First-principles data

Compound  Symmetry  System  Theory  Cell volume per atom [Å^3/atom]  measured
dizirconium silicide (Zr₂Si)  #140  uniaxial strain ∥ [001]: -0.75%  GGA-PBEsol  18.8  unstrained Zr2Si (I4/mcm): volume = 19.29 Å³/atom (diffraction)
ordered Cd₀.₅Zn₀.₅Se₀.₇₅Te₀.₂₅  #156  -  PET-OMat-S (machine-learned potential)  28.2  -
VFeCoGa  #216  -  GGA-PBEsol  11.4  -
ordered Sn₁.₅GeSi₀.₅N₄  #160  -  PET-OMat-S (machine-learned potential)  11.6  -
HfSnPt₂S₈  #10  -  r2SCAN+rVV10  20.8  -
NdAuIn3  I4mm  -  PET-OMat-S (machine-learned potential)  25.7  -
Ba₂CdS₃  #62  -  MACE-MPA-0 (machine-learned potential)  29.1  volume = 27.77 Å³/atom (diffraction)
ordered ZnSe₀.₂Te₀.₈  #82  -  PET-MAD-S 1.6 (machine-learned potential)  27.3  -